Crystal, Symmetry, Case, observed, Functional, Remark, ΔE_f [eV/atom]
pyrite-type ZnSe2, -, -, -, PBE, -, -0.32
SnGeSSe, Pm, -, -, rev-vdW-DF2, -, -0.42
NaMgPt4, P-6, -, -, LAK, doubtful: it includes the strain energy of another functional's geometry, -0.39
GeBi3SbSe7, P3m1, -, -, LDA, doubtful: it includes the strain energy of another functional's geometry, -0.30
Cd2SSe, P3m1, P3m1 order with 17% unlike pairs, -, RPBE, -, -0.65
VNb5N6, P-6m2, -, -, PET-OMat-S (machine-learned potential), -, -1.05
Ca2HgB2O6, R-3m, -, -, PBE, -, -2.22
ScGaGe, P63/mmc, -, -, PET-OMAD-S (machine-learned potential), -, -0.47
rutile WO2, P42/mnm, -, WO2 (P21/c): formation enthalpy = -570 kJ/mol (298 K), PBEsol, -, -1.97
VO2, Imma, spins ferromagnetic, "VO2 (P21/c): formation enthalpy = -713.8 kJ/mol (298 K, Kubaschewski thermochemical tables)", r2SCAN, doubtful: it includes the strain energy of another functional's geometry, -2.60
Cs2Pb2Cl3I3, Pmmm, -, -, PBE, -, -1.32
Ni4GeSi3, R3, -, -, PBE, -, -0.32
orthorhombic perovskite BaTiO3, -, -, BaTiO3 (P4mm): formation enthalpy = -394.8 kcal/mol, PBE, doubtful: it includes the strain energy of another functional's geometry, -3.10
B6N5P, P-6m2, -, -, MACE-MPA-0+D3(BJ) (machine-learned potential), -, -0.63
In4NPAs2, R3m, -, -, PET-OMat-S (machine-learned potential), -, -0.02
Cu5S3Se2, R3m, -, -, PBE, -, -0.15
Cu2ScAlO4, P2/m, -, -, PBEsol, -, -2.25
Ga3Al2BN6, Cm, -, -, PBEsol, -, -0.86
Cd2AsBr, P3m1, -, -, PBE, -, -0.38
GeSb2Te4, I-4m2, -, "GeSb2Te4 (layered tetradymite-like, R-3m): formation enthalpy = -79.14 kJ/mol (298 K, silver-saturated, extrapolated from 455-505 K, EMF of galvanic cells)", MACE-MPA-0 (machine-learned potential), doubtful: it includes the strain energy of another functional's geometry, -0.04
Ba2V3O9, P21, -, -, PBE+U, -, -2.84
ScInGaN3, P-3m1, -, -, PBEsol, doubtful: it includes the strain energy of another functional's geometry, -0.68
Zr3HfO8, Amm2, -, -, SevenNet-l3i5 (machine-learned potential), -, -3.35
Al2SbCl, P-6m2, -, -, PET-MAD-S 1.6 (machine-learned potential), doubtful: it includes the strain energy of another functional's geometry, -0.04